First-principles data

We ran r2SCAN meta-GGA on a Ni substitutional on Ge in A15 Cr$_3$Ge (1 out of 8) and found that its electronic DOS in a window of about ±0.4 eV centered on the Fermi energy is 0.729 states/eV per atom.
When the monoclinic NaSO$_2$ (001) surface [#13] (thickness t = 8.6 Å) is calculated with DFT (PBEsol), the E$_{surf}$ is 0.47 J/m².
When an As substitutional on P in orthorhombic EuLiPSe$_4$ [#40] (25% As doping) is calculated with PBEsol+SOC, the electronic DOS in a window of about ±0.4 eV centered on the Fermi energy is 0.924 states/eV per atom, the total magnetization of the cell is 27.12 Bohr magnetons, the largest on-site spin moment is 6.497 Bohr magnetons and the maximum absolute site-resolved orbital moment m$_{orb}$ is 0.411 Bohr magnetons.
We ran DFT (PBEsol) on the trigonal AgMgCl$_3$ (10$\bar{1}$0) surface [#162] (thickness t = 22.7 Å) and found that its ionisation energy is 7.06 eV.
When a Cl substitutional on S in 1T-vanadium(IV) sulfide (1 out of 18) is calculated with PET-OMat-S (machine-learned potential) (remark: doubtful: it includes the strain energy of another functional's geometry), the ΔE$_{sub}$ is -1.08 eV.
When the orthorhombic Cu$_5$CsSe$_3$ (100) surface [#51] (thickness t = 9.9 Å) is calculated with vdW-DF2, the work function Φ is 4.34 eV.
We ran HISS on the trigonal SrSiV$_2$O$_8$ (11$\bar{2}$0) surface [#147] (thickness t = 7.9 Å) (remark: doubtful: it includes the strain energy of another functional's geometry) and found that its E$_{surf}$ is 2.89 J/m².
We ran DFT (PBEsol) on a Pd substitutional on Pt in monoclinic PtRu [#12] (1 out of 18) and found that its ΔE$_{sub}$ is 0.05 eV.
When trigonal Ga$_2$Mo$_3$TiC$_2$ [#156] is calculated with r2SCAN meta-GGA, the electronic DOS in a window of about ±0.2 eV centered on the Fermi energy is 0.421 states/eV per atom.
We ran PET-OMat-S (machine-learned potential) on tetragonal RhCo$_5$Mn$_2$Ti$_8$ [#139] and found that its enthalpy of formation is -0.44 eV/atom.
We ran GW (G₀W₀@r2SCAN) on K2Li2ZrTe4 [C2] and found that its theoretical width of the largest electronic gap close to E$_F$ is 2.833 eV and its theoretical highest occupied to lowest unoccupied eigenvalue gap is 2.833 eV.
When the rhombohedral silver monochloride (11$\bar{2}$0) surface [#160] (thickness t = 4.2 Å) is calculated with rev-vdW-DF2 (remark: doubtful: it includes the strain energy of another functional's geometry), the E$_{surf}$ is 0.20 J/m².
We ran r2SCAN meta-GGA on an As substitutional on Cu in stannite copper zinc tin sulphide (1 out of 10) and found that its cell length a is 5.419 Å, its cell length c is 11.06 Å, its doped-site bond distance d$_{avg}$, averaged over the 4 nearest neighbours is 2.487 Å and its ΔV$_{atom}$/V$_{atom}$ is 2.387 %.
When trigonal FeRbS$_2$O$_8$ [#147] is calculated with PBEsol+DMFT (remark: not the ground state), the highest long-lived on-site d-electron moment in the paramagnetic (PM) phase is 4.725 Bohr magnetons and the highest instantaneous on-site magnetic moment of the d electrons is 4.750 Bohr magnetons.
When the (100) surface of Zn2Ga2Al3 [C2/m] (22.8 Å film) is calculated with r2SCAN meta-GGA, the mean nearest-neighbour distance is 2.718 Å, the slab thickness d between the centres of the outermost atoms is 22.25 Å and the shortest nearest-neighbor distance is 2.681 Å.
When F substituting for N in MgMoN2 [P63/mmc] (1 in 16) is calculated with r2SCAN meta-GGA, the cell length a is 2.912 Å, the cell length c is 10.67 Å, the doped-site bond distance d$_{avg}$, averaged over the 6 nearest neighbours is 2.288 Å and the ΔV$_{atom}$/V$_{atom}$ is 1.558 %.
We ran DFT (PBEsol) on a (10-10) film of GdPt2In (about 8 Å thick, with Y for the outermost Gd) (remark: doubtful) and found that its electronic DOS in a window of about ±0.2 eV centered on the Fermi energy is 0.516 states/eV per atom.
When orthorhombic Nb$_3$Sc$_6$LiNa$_2$N$_{12}$ [#42] is calculated with r2SCAN meta-GGA (remark: doubtful), the electron band mass is 0.55 m₀.
When a sheet of Bi2Sb4SeTe8 [Cm] (2 layers) is calculated with HSE06+D3, the theoretical direct band gap is 0.846 eV.
When monoclinic Al$_2$Cu$_7$Co [#6] is calculated with PET-OMat-S (machine-learned potential), the bulk modulus is 131 GPa.
When hexagonal molybdenum(IV) telluride [#187] is calculated with HSE06 hybrid DFT, the theoretical width of the largest electronic gap close to E$_F$ is 1.265 eV and the theoretical highest occupied to lowest unoccupied eigenvalue gap is 1.265 eV. Measurements on MoTe2 (2H hexagonal, P63/mmc) find a band gap of 0.83 eV.
We ran r2SCAN meta-GGA on the rhombohedral BiSc$_2$S (11$\bar{2}$0) surface [#166] (thickness t = 5.7 Å) and found that its theoretical bandgap energy is 0.00 eV.
We ran HSE06 hybrid DFT on the orthorhombic antiperovskite Ba$_3$GeO (100) surface (thickness t = 7.5 Å) and found that its E$_{vac}$ − E$_{CBM}$ is 1.60 eV.
When MnFe6Pt2Ni [P4mm] is calculated with HSE06 hybrid DFT, the electronic DOS in a window of about ±0.4 eV centered on the Fermi energy is 0.424 states/eV per atom, the spin polarization P close to the Fermi level is -46.67 % and the largest on-site spin moment is 3.966 Bohr magnetons.
We ran DFT (PBEsol) on orthorhombic AlV$_5$ [#65] and found that its volume per atom is 13.3 Å³ per atom.
We ran PBEsol+D3(BJ) on the rhombohedral RbCsHCl (11$\bar{2}$0) surface [#160] (thickness t = 4.5 Å) and found that its ionisation energy is 3.49 eV.
When a neutral Hg-on-Zn antisite (site 3 of 3) in Hg2Zn3Se2Te3 [Cm] (30-atom cell, from the pure elements) is calculated with r2SCAN meta-GGA, the defect formation energy is 0.96 eV.
We ran r2SCAN meta-GGA on a neutral vacancy on the Al sublattice in cubic AlPt$_7$ [#225] (32-atom host supercell) and found that its electronic DOS in a window of about ±0.4 eV centered on the Fermi energy is 0.972 states/eV per atom.
We ran TM on a La substitutional on Ba (14-fold site) in rhombohedral Ag$_2$Ba$_3$ [#148] (1 out of 18) and found that its electronic DOS in a window of about ±0.4 eV centered on the Fermi energy is 1.071 states/eV per atom.
We ran r2SCAN meta-GGA on the (100) surface of CaScPt2Al [I-4m2] (8.3 Å film) and found that its E$_{surf}$ is 1.19 J/m².
We ran PET-OMat-S (machine-learned potential) on the Heusler SnPd$_2$Sc (110) surface [#225] (thickness t = 4.6 Å) and found that its E$_{surf}$ is 0.99 J/m².
When the rhombohedral CuCs$_5$As$_2$ (10$\bar{1}$0) surface [#166] (thickness t = 7.1 Å) is calculated with BEEF-vdW (remark: doubtful: it includes the strain energy of another functional's geometry), the E$_{surf}$ is 0.17 J/m².